Calculated properties

Q: What does HSE give for Ac3 Fe4 La1 O12 (space group #137)?
A: The energy of formation is -2.72 eV per atom.

Task: estimate the r2SCAN+rVV10 result for CsBaCl3 (space group P4/nmm).
Answer: net moment 0.00 μB per atom

Q: What does r²SCAN give for Au4 In3 Sn5 (space group #215)?
A: The density is 9.67 g/cm³, the energy above competing phases is 24 meV/atom, the cohesive energy is 3.25 eV/atom and the states at Fermi level is 0.34 per eV per atom.

Task: estimate the r2SCAN+U result for Cl4 K1 Mn1 (space group #41) (remark: the magnetic order is undecided).
Answer: net moment 0.67 μB per atom

Task: estimate the GGA-PBE result for DyPd2Sn (space group Fm-3m).
Answer: density 10.47 g/cm³, energy above competing phases -19 meV/atom and states at Fermi level 0.51 per eV per atom

Q: What does r2SCAN+rVV10 give for Fe1 I4 Th4 (space group #12)?
A: The density is 7.74 g/cm³, the energy above competing phases is 190 meV/atom and the cohesive energy is 4.67 eV/atom.

Q: What does r2SCAN+rVV10 give for Na1 Ni2 Se4 (space group #12)?
A: The density is 5.15 g/cm³, the cohesive energy is 3.61 eV/atom and the states at Fermi level is 0.353 per eV per atom.

Task: estimate the GGA-PBE result for Cr2 Na2 O6 Si1 (space group #5).
Answer: density 3.84 g/cm³, energy above competing phases 46 meV/atom and cohesive energy 5.19 eV/atom

Task: estimate the r²SCAN result for As4 Cu4 Sr3 (space group #71).
Answer: density 6.24 g/cm³, energy above competing phases 89 meV/atom, cohesive energy 3.65 eV/atom and states at Fermi level 0.138 per eV per atom

Q: What does HSE give for As2 O6 Pd1 (space group #162)?
A: The calculated least direct gap is 3.57 eV and the density is 6.17 g/cm³.

Task: estimate the G₀W₀@r2SCAN result for Li5 N3 Si1 (space group #44) (start: r²SCAN).
Answer: least direct gap by G0W0 from r2SCAN 4.39 eV and excess of the least direct gap over the band gap by G0W0 from r2SCAN 0.00 eV

Task: estimate the HSE06+D3 result for ZrOSe (space group P-6m2).
Answer: calculated band gap 0.66 eV

Q: What does r²SCAN give for TlInS2 (space group C2/c)?
A: The energy of formation is -0.69 eV per atom.

Q: What does HSE give for Lu2TiO5 (space group Pnma)?
A: The net moment is 0.00 μB per atom.

Q: What does r2SCAN+U give for Fe5 O12 Si3 (space group #167)?
A: The energy of formation is -2.24 eV per atom.

Task: estimate the r2SCAN+U+rVV10 result for Cl6 Fe1 K2 Ni1 (space group #14).
Answer: density 2.98 g/cm³ and energy above competing phases 27 meV/atom

Q: What does GGA-PBE give for Ge1 Pd1 Tm1 (space group #62)?
A: The energy of formation is -0.97 eV per atom.

Q: What does r²SCAN give for B6 Ba2 Ca1 O12 (space group #148)?
A: The volume is 12.5 Å³ per atom.
As measured, it has a volume of 12.48 Å³/atom (diffraction).

Task: estimate the r²SCAN result for K2NiF4-type K2CoF4 (space group I4/mmm).
Answer: volume 15.3 Å³ per atom

Q: What does GGA-PBE give for B1 Nb1 O1 Sc1 (space group #59)?
A: The density is 5.97 g/cm³, the energy above competing phases is 67 meV/atom, the cohesive energy is 6.93 eV/atom and the states at Fermi level is 0.32 per eV per atom.

Task: estimate the r²SCAN result for Au1 Cs2 Sb1 (space group #63).
Answer: energy of formation -0.64 eV per atom

Task: estimate the r²SCAN result for Cu1 Ni1 Zn2 (space group #123).
Answer: energy of formation -0.17 eV per atom

Task: estimate the GGA-PBE result for Ba2CuO2Br (space group R-3m).
Answer: net moment 0.00 μB per atom

Q: What does r2SCAN+U give for HgCrF6 (space group R-3)?
A: The volume is 13.5 Å³ per atom.
Measurements on HgCrF6 (R-3) find a volume of 13.54 Å³/atom (diffraction).